compound	space group	case	expt.	method	remark	result
cubic Laves phase LaAl<sub>2</sub>	Fd-3m	-	density 4.74 g/cm³ (X-ray density), a = 8.149 Å (powder XRD)	DFT-PBEsol	-	mass density 4.895 g cm⁻³; mean nearest-neighbour (NN) spacing 3.013 angstrom; cell parameter a 8.059 angstrom; average La-site bond length (16 nearest neighbors) 3.378 angstrom
rhombohedral MgGeO<sub>3</sub>	R-3	cell parameters taken from MgTiO<sub>3</sub>	unstrained MgGeO3 (ilmenite structure, R-3): longitudinal speed of sound 7.97 km/s (polycrystal), transverse speed of sound 4.21 km/s (polycrystal)	DFT-PBE	-	stiffness matrix element C33 239.7 GPa; stiffness matrix element C44 62.58 GPa; ν (Hill average) 0.249; isotropic aggregate V<sub>P</sub> 7.283 km/s; transverse wave speed c<sub>T</sub> in a polycrystalline solid 4.207 km/s; θ<sub>D</sub> from the mean sound velocity 634.6 K
trigonal In<sub>5</sub>GaN<sub>6</sub>	P3m1	uniaxial strain ε = +1% along [0001]	-	PET-MAD-S 1.6 (machine-learned potential)	-	volume 14.9 A^3/atom
Re2SSeTe2	P3m1	-	-	r²SCAN+rVV10	-	E<sub>form</sub> 0.00 eV per atom
SnGeBi2Te5	Cm	+1.2% uniaxial strain along [100]	-	DFT-PBEsol	-	cell parameter a 13.83 angstrom; lattice constant b 6.178 angstrom; cell parameter along the c axis 9.685 angstrom; mass density 7.048 g cm⁻³; mean nearest-neighbour (NN) spacing 2.948 angstrom; d<sub>min</sub>(Ge–first shell) 2.829 angstrom
La2O3	P-3m1	-	-	PET-MAD-S 1.6 (machine-learned potential)	-	lowest ω<sub>opt</sub>(Γ) (< 0 if imaginary) 91.60 cm⁻¹
rock salt SrO	Fm-3m	-	electronic permittivity 3.31 (NaCl type), refractive index 1.87 (at 589.3 nm, 293 K)	DFT-PBEsol	-	average ε<sub>∞</sub> 3.886; isotropically averaged refractive index n(λ → ∞) 1.971; optical birefringence (extraordinary minus ordinary) 0.000
orthorhombic Mg<sub>3</sub>PAs	Cmme	-	-	PET-OMAD-S+D3(BJ) (machine-learned potential)	-	volume 21.5 A^3/atom
trigonal MgZnSe<sub>2</sub>	P3m1	-	-	RPBE+D3	-	conduction-band effective mass 0.14 mₑ
NbC	F-43m	-	-	DFT-PBE	-	DOS within ~0.2 eV of E<sub>F</sub> 0.503 states/eV per atom; average Fermi velocity 5.275 10⁵ m/s
tetragonal BaTe<sub>3</sub>	P-42<sub>1</sub>m	-	-	DFT-r2SCAN	-	volume 36.2 A^3/atom
IrRh2NiAl4	Pmm2	-	-	DFT-PBE	doubtful: it includes the strain energy of another functional's geometry	E<sub>form</sub> -0.89 eV per atom
monoclinic Cu<sub>2</sub>InAlO<sub>4</sub>	C2/m	uniaxial strain ε = +0.5% along [100]	-	DFT-PBEsol	-	cell parameter a 11.56 angstrom; lattice constant b 3.044 angstrom; cell parameter along the c axis 5.405 angstrom; mass density 5.879 g cm⁻³; mean nearest-neighbour (NN) spacing 1.889 angstrom; d<sub>min</sub>(Al–first shell) 1.912 angstrom
monoclinic CuZr<sub>2</sub>	C2/m	-	CuZr2 (I4/mmm): volume 19.33 Å³/atom (diffraction)	PET-OMAD-S (machine-learned potential)	-	volume 18.8 A^3/atom
monoclinic NbTa<sub>3</sub>	P2/m	cell parameters taken from NbMo<sub>3</sub>	-	DFT (LDA)	-	DOS within ~0.2 eV of E<sub>F</sub> 1.212 states/eV per atom; average Fermi velocity 4.916 10⁵ m/s
rhombohedral Mo<sub>6</sub>TlSe<sub>8</sub>	R-3	-	-	vdW-DF-cx	-	DOS within ~0.4 eV of E<sub>F</sub> 0.487 states/eV per atom
trigonal InGaSe<sub>2</sub>	P3m1	-	-	PBEsol+D3(BJ)	-	calculated E<sub>g</sub> 0.33 eV
tetragonal In<sub>3</sub>GaSe<sub>4</sub>	I-42m	-	-	DFT-PBEsol	-	volume 25.5 A^3/atom
monoclinic YInAlN<sub>3</sub>	C2/m	-	-	DFT-PBEsol	-	lowest ω<sub>opt</sub>(Γ) (< 0 if imaginary) 107.0 cm⁻¹; average ε<sub>∞</sub> 8.306; isotropically averaged refractive index n(λ → ∞) 2.882
tetragonal PdAu<sub>2</sub>Sn<sub>2</sub>Sb	P-4m2	-	-	PET-MAD-S 1.6 (machine-learned potential)	without LO-TO splitting	top zone-centre optical mode 147 cm⁻¹
monoclinic B<sub>3</sub>Al<sub>5</sub>N<sub>8</sub>	Pm	-	-	DFT-PBEsol	-	average B-site bond length (4 nearest neighbors) 1.665 angstrom
NiPO3	R3m	-	-	RPBE	doubtful: it includes the strain energy of another functional's geometry	E<sub>form</sub> -0.76 eV per atom
C15 CaPd2	Fd-3m	at 1.5 GPa	-	LDA (VWN)	-	DOS within ~0.2 eV of E<sub>F</sub> 0.586 states/eV per atom
h-BN	P6<sub>3</sub>/mmc	uniaxial strain ε = +3% along [0001]	BN (hexagonal (layered), P63/mmc): smallest direct gap 6.42 eV (film, 300 K, photocurrent excitation spectroscopy)	DFT-HSE06	-	calculated direct band gap 4.997 eV